DFT results

Co3GeAl2 (space group P4/mmm, No. 123); DFT (LDA); E_form -0.44 eV per atom
Ru2Ni (space group P-3m1, No. 164), +1.6% biaxial strain parallel to (0001); DFT (r2SCAN); cell volume per atom 13.0 Å^3/atom
NaScH4 (space group Cmcm, No. 63); optB88-vdW; cell volume per atom 11.5 Å^3/atom
HfTiGaC (space group P-3m1, No. 164); hybrid DFT (HSE06) (remark: doubtful: it includes the strain energy of another functional's geometry); E_form -0.85 eV per atom
Li3WO3F3 (space group R3); hybrid DFT (HSE06); C33 129.8 GPa; C44 24.83 GPa; VRH Poisson's ratio 0.279; speed of sound (longitudinal, polycrystalline) 4.676 km s⁻¹; polycrystalline transverse sound velocity 2.590 km s⁻¹; Debye temperature ΘD from the average sound velocity 393.7 K
MgZrRu4 (space group F-43m, No. 216), at the lattice parameters of MgZrFe4; DFT (r2SCAN); density of states within about 0.2 eV of the Fermi energy 0.893 states/eV per atom
HfGeTe (space group P4/nmm, No. 129); PBEsol+SOC; density of states within about 0.2 eV of the Fermi energy 0.207 states/eV per atom
TiCu2Al (space group Fm-3m); DFT (r2SCAN); unit-cell parameter a 5.980 Å; ρ 6.271 g/cm³; mean nearest-neighbor separation 2.590 Å; minimum distance from Cu to its nearest neighbors 2.590 Å; distance from copper to the furthest atom in its first coordination sphere 2.590 Å [expt.: a = 6.024 Å]
TlInCl2F4 (space group C2/m, No. 12); r2SCAN+D3(BJ)-ATM (remark: doubtful); hole conductivity effective mass (directional harmonic mean) 1.353 mₑ
SrInCuS3 (space group Cmcm, No. 63); PET-OMAD-S (machine-learned potential) (remark: without LO-TO splitting); ω_max(Γ) 274 1/cm
La2AsS (space group P4/mmm, No. 123); DFT (LDA); density of states within about 0.2 eV of the Fermi energy 0.374 states/eV per atom; ⟨vF⟩ 6.662 10⁵ m/s
zirconium(IV) sulfide (ZrS2) (space group P63mc, No. 186), [0001] axis strained uniaxially by +3.6%; GLLB-SC; calculated min. direct gap 2.980 eV
Heusler ScCo2Sn, under 10 GPa pressure; DFT (r2SCAN); magnetization M 0.27 μB per atom [expt.: ScCo2Sn (Fm-3m) at ambient pressure: saturation moment per atom = 0.255 μB (at 4.2 or 5 K)]
BaSrCl2Br2 (space group P4mm, No. 99); PET-OMAD-S (machine-learned potential); cell volume per atom 32.1 Å^3/atom
Rh2AgGe (space group P4/mmm); DFT-PBEsol; bulk modulus K 205 GPa
Pb5C4Ge (space group I-4m2, No. 119); OFR2; density of states within about 0.2 eV of the Fermi energy 0.136 states/eV per atom
Hf3C2 (space group P-3m1, No. 164); DFT (r2SCAN); density of states within about 0.2 eV of the Fermi energy 0.516 states/eV per atom
SnGe4Si (space group Imm2), at 3 GPa; hybrid DFT (HSE06); cell volume per atom 23.3 Å^3/atom
BaCuAl3 (space group I4mm); r2SCAN+SOC; density of states within about 0.2 eV of the Fermi energy 0.419 states/eV per atom
SrCu2Al (space group P63/mmc, No. 194); DFT (r2SCAN); cell volume per atom 21.2 Å^3/atom
Mg3HgS2Se2 (space group Pmm2, No. 25); BLYP; cell volume per atom 26.9 Å^3/atom
titanium trisulfide (TiS3) (space group Cmcm, No. 63), -0.75% biaxial strain parallel to (010); GFN1-xTB (tight binding) (remark: doubtful: it relaxed to a cell whose proportions differ from the given one's by over 8%); lowest zone-center optical phonon frequency (negative if imaginary) 97.52 1/cm
TiIrCdAl (space group F-43m, No. 216); DFT-PBEsol; E_form -0.44 eV per atom
SrCuSn (space group P4/nmm, No. 129); DFT-PBEsol; density of states within about 0.2 eV of the Fermi energy 0.524 states/eV per atom; G_VRH 24.76 GPa; E_VRH 63.21 GPa; C11 98.35 GPa; C12 24.95 GPa; C13 27.52 GPa
Ba3SrZn2P2Sb2 (space group Pm), on the lattice of Ba3SrZn2As2Sb2; DFT (r2SCAN) (remark: without LO-TO splitting); ω_max(Γ) 344 1/cm
Pb3MgZnTe5 (space group R3m, No. 160); DFT (r2SCAN); cell volume per atom 30.7 Å^3/atom
Cd3ZnS3Te (space group P3m1, No. 156), +1.5% biaxial strain parallel to (0001); r2SCAN+D4; E(ε) − E(0) 3.137 meV per atom; average in-plane stress (σxx + σyy)/2 (tensile > 0) 1.280 GPa
LiAgGa2S4 (space group I-42m, No. 121), +1.2% biaxial strain parallel to (001); DFT-PBEsol; lowest zone-center optical phonon frequency (negative if imaginary) 60.06 1/cm
MoPt2Se4Te2 (space group P-3m1, No. 164); hybrid DFT (HSE06); calculated bandgap 0.00 eV
PbFCl-type BaFCl; hybrid DFT (HSE06) (remark: without LO-TO splitting); ω_max(Γ) 278 1/cm
Sr4Ga6O12Te (space group I-43m, No. 217); LC-ωPBE; lowest zone-center optical phonon frequency (negative if imaginary) -28.23 1/cm
Sc4As3S (space group Cmmm); DFT-PBEsol; lowest zone-center optical phonon frequency (negative if imaginary) 113.0 1/cm